Calculated properties

In experiments on CdIn2S4 (Fd-3m), the bulk modulus is 78 GPa (powder, high-pressure X-ray diffraction). According to MACE-MPA-0 (machine-learned potential), cadmium thioindate [#82] has a K0 of 31 GPa.

At the MEAM (force field) level, MnFeNi₂ [#44] (+1.5% biaxial strain in the (001) plane) shows an average volume per atom of 11.7 Å³/atom.